Computed values

Calculations on LiAgO [R3m] with PBE (remark: doubtful: the result may have an error that comes from the set-up or the analysis) yield an avg. 1NN shell distance (Li site) of 2.242 Å. Calculations on ordered W<sub>0.75</sub>Mo<sub>0.25</sub>Se<sub>2</sub> [Pmm2] with GFN1-xTB (tight binding) yield a theoretical E<sub>gap</sub> of 1.2 eV. Calculations on tetragonal InTe [I4/mcm] with BLYP yield an average volume per atom of 39 A^3/atom. Measurements on InTe (Fm-3m) find a volume of 29.22 Å³/atom (diffraction). Calculations on PbHgSSe [R3m] with PBE yield an average volume per atom of 33 A^3/atom.